First-principles data

Calculations on O substituting for F (4-fold site) in Na2ScAgF6 (space group R3) (1 in 24) with HSE06 yield a cell length a of 5.766 Å, a c of 15.30 Å, a mean distance between the dopant and its 4 nearest neighbours of 2.245 Å and a volume change per atom of -0.399 %.
With r2SCAN, we obtain for Al2AsBi (space group I-42d) a cell length a of 6.023 Å and a c of 11.95 Å.
Calculations on the Co-Ni-Cu compound CoNi2Cu (space group P4/mmm) with PBEsol yield a cell length a of 2.469 Å, a c of 6.956 Å, a volumetric mass density of 9.395 g cm⁻³, a mean nearest-neighbor separation of 2.439 Å and a shortest nearest-neighbor distance of 2.429 Å.
With r2SCAN, we obtain for calcium replacing strontium (Ca_Sr) in strontium platinum palladium arsenide SrPtPd2As (space group C2/m) (1 in 6) a cell length a of 8.368 Å, a lattice constant b of 8.368 Å, a c of 5.546 Å, a mean distance between the dopant and its 16 nearest neighbours of 3.310 Å and a volume change per atom of -0.847 %.
With PBEsol, we obtain for titanium replacing vanadium (Ti_V) in calcium metavanadate (CaV2O6) (space group C2/m) (1 in 6) a cell length a of 10.66 Å, a lattice constant b of 3.632 Å, a c of 7.206 Å, a mean distance between the dopant and its 5 nearest neighbours of 1.890 Å and a volume change per atom of 1.322 %.
Calculations on Tl substituting for In in InPb2I5 (space group Fmmm) (1 in 4) with HSE06 yield a cell length a of 12.69 Å, a lattice constant b of 12.70 Å, a c of 15.55 Å, a mean distance between the dopant and its 10 nearest neighbours of 3.832 Å and a volume change per atom of 0.353 %.
Calculations on cobalt replacing iridium (Co_Ir) in L10 VIr (1 in 16) with r2SCAN yield a cell length a of 2.729 Å, a c of 3.632 Å, a mean distance between the dopant and its 12 nearest neighbours of 2.623 Å and a volume change per atom of -0.898 %.
Calculations on MoRh4 (space group I4/mmm) with r2SCAN yield a cell length a of 2.708 Å, a c of 19.18 Å, a volumetric mass density of 11.98 g cm⁻³, a mean nearest-neighbor separation of 2.680 Å and a mean nearest-neighbour (NN) distance of molybdenum for a coordination number of 12 of 2.703 Å.
With r2SCAN, we obtain for Te substituting for B (6-fold site) in alpha-B (space group R-3m) (1 in 48) a cell length a of 4.980 Å, a c of 12.71 Å, a mean distance between the dopant and its 6 nearest neighbours of 2.215 Å and a volume change per atom of 5.995 %.
With r2SCAN, we obtain for S substituting for As in B4PAsSb2 (space group Pmm2) (1 in 8) a cell length a of 3.502 Å, a lattice constant b of 3.510 Å, a c of 9.877 Å, a mean distance between the dopant and its 4 nearest neighbours of 2.066 Å and a volume change per atom of -0.497 %.
Calculations on Ba4TeI4 (space group C2/m) with PBEsol yield a cell length a of 15.74 Å, a lattice constant b of 4.864 Å, a c of 11.92 Å, a volumetric mass density of 4.969 g cm⁻³, a mean nearest-neighbor separation of 3.385 Å and an angle between the a and c axes of the conventional cell of 119.8 degrees.
With r2SCAN, we obtain for the La-Pd-Al compound LaPd2Al2 (space group P4/nmm) a cell length a of 4.437 Å and a c of 10.02 Å. As measured, it has a = 4.439, c = 9.915 Å (tetragonal CaBe2Ge2 type, powder X-ray diffraction).
With r2SCAN, we obtain for Mo2Rh3Co3 (space group P-6m2) a cell length a of 5.315 Å and a c of 4.245 Å.
With r2SCAN, we obtain for In substituting for Al (site 1 of 2) in Hf12TiAl3 (space group P4/mmm) (1 in 6) a cell length a of 4.356 Å, a c of 17.40 Å, a mean distance between the dopant and its 12 nearest neighbours of 3.099 Å and a volume change per atom of 0.807 %.
Calculations on the cadmium tin sulfide CdSn2S3 (space group Imm2) with r²SCAN+rVV10 yield a cell length a of 3.993 Å, a lattice constant b of 16.99 Å and a c of 4.426 Å.
With r2SCAN, we obtain for Pb substituting for Au in K5AuO2Te (space group P4/mmm) (1 in 4) a cell length a of 5.422 Å, a c of 9.219 Å, a mean distance between the dopant and its 2 nearest neighbours of 2.146 Å and a volume change per atom of 1.387 %.